Sr2Ca2Mg2AsP3 (space group Cm) | DFT (PBEsol) | direction-averaged hole mass m_h (harmonic mean) 0.371 m_e | Voigt–Reuss–Hill shear modulus 32.02 GPa | Hill-averaged Young's modulus 78.34 GPa | ω_max(Γ) of the simulation cell 345.4 cm^-1 | mixing enthalpy with respect to Cmc21 SrCaMgP2 and Cmc21 SrCaMgAs2 2.075 meV per atom | ν_H 0.223
SrPtP (space group P63/mmc) | DFT (PBEsol) (remark: doubtful) | room-temperature resistivity 36.7 micro-ohm cm
Pb2SnI6 (space group R-3m) | r2SCAN meta-GGA | electron band mass 0.39 m_e
TiIr4Al3 (space group I4/mmm) | PET-OMat-S (machine-learned potential) | E_form -0.95 eV atom⁻¹
V2TaSn (space group Cmcm), on the lattice of Ti2TaSn | HSE06 hybrid DFT | calculated E_gap 0.00 eV
Ra2LaMoO6 (space group Fm-3m), -1.5% biaxial strain in the (001) plane, other dimensions held | PET-MAD-S 1.6 (machine-learned potential) | lowest ω_opt(Γ) (< 0 if imaginary) -60.16 cm^-1
Cu2InBS4 (space group I-4) | PET-OMAD-S (machine-learned potential) | E_form -0.44 eV atom⁻¹
In2NSb (space group R3m) | r2SCAN meta-GGA | directionally averaged bare plasma frequency 3.436 eV | bare in-plane plasma frequency ω_p,ab 3.875 eV | (ρλ)_avg over directions 27.36 10⁻¹⁶ Ω m² | basal-plane ρλ 22.72 10⁻¹⁶ Ω m²
Ca3Se2Te (space group P-3m1) | DFT (PBEsol) | direction-averaged hole mass m_h (harmonic mean) 0.383 m_e | Voigt–Reuss–Hill shear modulus 31.08 GPa | Hill-averaged Young's modulus 76.58 GPa | C11 86.42 GPa | C12 24.51 GPa
Sr2Ca2SbBiO (space group I4mm), +2% uniaxial strain along [001] | MACE-MPA-0 (machine-learned potential) | atomic volume 29.3 Å^3/atom
Sc2Co3Ga (space group R-3m) | optPBE-vdW (remark: without LO-TO splitting) | highest optical phonon frequency at Γ 335 cm^-1
ordered Sn0.4Ge0.3Si0.3 (space group R3m) | rev-vdW-DF2 | atomic volume 27.8 Å^3/atom
HfP2O6F2 (space group P-3m1) | HSE06+D3 | calculated E_gap 6.74 eV
Fr2Li3Cl5 (space group C2/m) | PET-MAD-S 1.6 (machine-learned potential) | E_form -2.10 eV atom⁻¹
CdI2-type HfSe2, -0.8% uniaxial strain along [1-100] | vdW-DF3-opt1 | lowest ω_opt(Γ) (< 0 if imaginary) 93.94 cm^-1
IBrCl2 (space group P-1) | rVV10 | bulk modulus K 14 GPa
V2ZnN (space group R-3m) | DFT (PBEsol) | Θ_D (elastic) 605.1 K
Ba2InTaO6 (space group Fm-3m) | DFT (PBEsol) | lowest ω_opt(Γ) (< 0 if imaginary) -35.37 cm^-1
Heusler ScCu2In (space group Fm-3m), -1% biaxial strain in the (001) plane | r²SCAN+D3(BJ)-ATM+SOC | atomic volume 15.8 Å^3/atom [experiment: unstrained ScCu2In (Fm-3m): volume 16.09 Å³/atom (diffraction)]
Ta3Nb5Pt2 (space group Amm2) | r²SCAN+D3(BJ) | atomic volume 17.1 Å^3/atom
CoRh (space group Amm2) | MACE-MPA-0 (machine-learned potential) | bulk modulus K 217 GPa
ordered LaNiGe0.5Si0.5 (space group P-6m2) | r2SCAN meta-GGA | lowest ω_opt(Γ) (< 0 if imaginary) 74.63 cm^-1
CdSiP2 (space group I-42d) | DFT (PBEsol) | atomic volume 20.9 Å^3/atom
Hf3SiO8 (space group Immm) | DFT (PBEsol) | lowest ω_opt(Γ) (< 0 if imaginary) 47.66 cm^-1 | average ε_∞ 4.688 | mean long-wavelength refractive index 2.165
Al6P2AsSb3 (space group P3m1), on the lattice of Ga6P2AsSb3 | GW (G0W0@r²SCAN) | calculated minimum direct band gap 1.403 eV
Hg2Zn4S3Se3 (space group P3m1), +1% uniaxial strain along [0001] | Stillinger-Weber (force field) (remark: without LO-TO splitting) | highest optical phonon frequency at Γ 444 cm^-1
In4Al3P4Bi3 (space group R3m) | DFT (PBEsol) | Voigt–Reuss–Hill shear modulus 22.74 GPa | Hill-averaged Young's modulus 59.74 GPa | C11 87.50 GPa | C12 39.23 GPa | C13 32.11 GPa | C33 98.61 GPa
ordered In0.75Ga0.25P0.25Sb0.75 (space group Pm) | optB88-vdW (remark: doubtful: it includes the strain energy of another functional's geometry) | E_form -0.09 eV atom⁻¹
Ga7P4N3 (space group R3m) | HSE06 hybrid DFT (remark: doubtful: it includes the strain energy of another functional's geometry) | E_form -0.24 eV atom⁻¹
CaLiScIn (space group F-43m) | DFT (PBEsol) | atomic volume 23.9 Å^3/atom
Pt2GeO6 (space group C2/m) | rVV10 (remark: without LO-TO splitting) | highest optical phonon frequency at Γ 581 cm^-1
Sn2O3 (space group R-3), +2.4% biaxial strain in the (0001) plane | DFT-LDA (remark: doubtful: it relaxed to a cell whose proportions differ from the given one's by over 8%) | atomic volume 16.2 Å^3/atom